DFT results

[r2SCAN] Ti2NiIr9 in P4/mmm, tetragonal: E_form = -0.49 eV per atom
[r2SCAN] ordered Mg0.25Zn0.75 in Pmmn, orthorhombic: Re(ε) at 633 nm = -25, imaginary permittivity ε″ at 633 nm = 40
[r2SCAN+rVV10] NaGaGeTe3 in Cmcm, orthorhombic: N(EF) including spin-orbit coupling = 0.03 per eV per atom
[r2SCAN] SrYZn2 in P4/mmm, tetragonal: reflectance trough wavelength = 560 nm, dip reflectance = 47 %
[r2SCAN+rVV10] FrRb2Ag3P2 in R-3m, rhombohedral: principal EFG component Vzz at the Ag site = -22.0 ×10²¹ V/m², Ag-site field-gradient asymmetry parameter = 0.06, principal EFG component Vzz at the P site = 0.87 ×10²¹ V/m², P-site field-gradient asymmetry parameter = 0.00
[r2SCAN] Li4CuAl3O8 in R-3m, rhombohedral: average Bader volume per Li atom = 2.8 Å^3, average Bader volume per Cu atom = 7.3 Å^3, average Bader volume per Al atom = 3.1 Å^3, average Bader volume per O atom = 12.8 Å^3
[r2SCAN+rVV10] La5PdBi2 in Pnma, orthorhombic: absolute value of eQV_zz/h at the bismuth nucleus = 145 MHz, highest NQR transition frequency for Bi = 24.1 MHz
[r2SCAN] tetragonal Heusler Pt2MnGa: average volume per atom = 14.6 Å^3/atom
[r2SCAN+rVV10] YInTe2 in Pmmn, orthorhombic: average Bader volume per Y atom = 17.0 Å^3, average Bader volume per In atom = 28.6 Å^3, average Bader volume per Te atom = 43.1 Å^3
[r2SCAN] YCoNiGe2 in I-4m2, tetragonal: average Y Bader charge = 1.73 e, average Co Bader charge = -0.22 e, average Ni Bader charge = -0.38 e, average Ge Bader charge = -0.57 e
[r2SCAN] CaSc2S3 in P-3m1, trigonal (remark: metallic, and in good metals electrons carry most of the heat): B/G = 1.66, longitudinal sound velocity vL = 6.99 km s⁻¹, S-wave velocity VS = 4.04 km s⁻¹, average elastic wave velocity vm = 4.49 km s⁻¹, Debye temp. = 499 K, κph,min = 1.2 W/(m·K)
[r2SCAN shifted to the HSE06 gap] Ac2CuOsO8 in P-1, triclinic: computed onset energy in excess of the band gap Eg = 0.06 eV, direct-transition absorption onset at α = 10 × 10⁴ cm⁻¹ = 1.04 eV, ideal solar cell efficiency for a 0.5 μm thick absorber with direct absorption only = 29.2 %
[r2SCAN] Cs2TcO4 in Pnma, orthorhombic: Weiss constant θ = -2.4 K
[r2SCAN] La2Co in P-1, triclinic: occupation n_5d per La atom = 2.3, normalized first moment of the occupied La 5d projected density of states about EF = -1.53 eV, occupation n_4f per La atom = 0.2, normalized first moment of the occupied La 4f projected density of states about EF = -1.39 eV, occupation n_3d per Co atom = 7.9, normalized first moment of the occupied Co 3d projected density of states about EF = -1.71 eV
[r2SCAN + SOC] C6H10N2O4 in Ibam, orthorhombic: energy separation of the spin-split valence bands = 0.00 meV, k-linear spin-splitting coefficient of the valence band = 0.00 eV Å, spin splitting ΔCB = 0.00 meV, spin-splitting coefficient α for conduction electrons = 0.00 eV Å
[r2SCAN] MgIr3 in Cmmm: N(EF) = 0.76 per eV per atom
[r2SCAN] TiV2Ru in Immm: imaginary part of the interband dielectric function at 0.5 eV = 29, imaginary part of the interband dielectric function at 0.75 eV = 27, imaginary part of the interband dielectric function at 1 eV = 31, imaginary part of the interband dielectric function at 1.25 eV = 40, imaginary part of the interband dielectric function at 1.5 eV = 34, imaginary part of the interband dielectric function at 2 eV = 33
[r2SCAN] Gd5Sn3O in P63/mcm, hexagonal: magnetic moment per atom = 0.00 μ_B/atom
[r2SCAN] Cs3AsO4 in Pnma, orthorhombic: shortest As–O bond length = 1.70 angstrom, shortest Cs–O bond length = 2.90 angstrom
[r2SCAN+U] hexagonal CePO4: B0 = 101 GPa [lab value: CePO4 (P21/c): bulk modulus 121 GPa (polycrystal)]
[r2SCAN] Ca3AgZn in P21/m, monoclinic (remark: metallic, and in good metals electrons carry most of the heat): B/G = 2.43, longitudinal sound velocity vL = 3.77 km s⁻¹, S-wave velocity VS = 1.94 km s⁻¹, average elastic wave velocity vm = 2.18 km s⁻¹, Debye temp. = 210 K, κph,min = 0.45 W/(m·K)
[r2SCAN] Pt15Zn4Sn in P4/mmm, tetragonal, tin-119 Mössbauer spectra: isomeric shift of Sn referred to CaSnO3 or SnO2 = 1.47 mm/s, Sn Mössbauer ΔEQ = -0.21 mm/s, principal EFG component Vzz at the Sn site = 2.51 ×10²¹ V/m², Sn-site field-gradient asymmetry parameter = 0.00
[r2SCAN] Sc12Co5Sb in Immm, orthorhombic: N(EF) including spin-orbit coupling = 0.57 per eV per atom
[r2SCAN] TaNb2Sn in P4/mmm, tetragonal, tin-119 Mössbauer spectra: isomeric shift of Sn referred to CaSnO3 or SnO2 = 1.50 mm/s, Sn Mössbauer ΔEQ = 0.23 mm/s, principal EFG component Vzz at the Sn site = -2.80 ×10²¹ V/m², Sn-site field-gradient asymmetry parameter = 0.00